Computed values

DFT (r2SCAN) gives Ca2Ge3SiZn4 (P-4m2) a mean atoms-in-molecules (AIM) basin volume for Ca of 14.3 Å3, a mean atoms-in-molecules (AIM) basin volume for Zn of 16.2 Å3, a mean atoms-in-molecules (AIM) basin volume for Ge of 24.2 Å3 and a mean atoms-in-molecules (AIM) basin volume for Si of 21.8 Å3.

DFT (r2SCAN) gives BiCScY2 (P4/mmm) a reflectance dip wavelength of 520 nm and a reflectivity at the bottom of the spectral dip of 31 %.

r2SCAN+U gives Rb3Cu2F7 (I4/mmm) a Rb 4p orbital occupancy per atom of 6.0, an occupied Rb 4p band center relative to the valence band maximum of -8.75 eV, a Cu 3d orbital occupancy per atom of 9.1, an occupied Cu 3d band center relative to the valence band maximum of -3.60 eV, a F 2p orbital occupancy per atom of 5.8 and an occupied F 2p band center relative to the valence band maximum of -3.07 eV.

DFT (r2SCAN) gives LiNbO3 (P21/c) a cell volume per atom of 12.0 Å3/atom. As measured, LiNbO3 (R3c) has a volume of 10.62 Å³/atom (293 K, diffraction).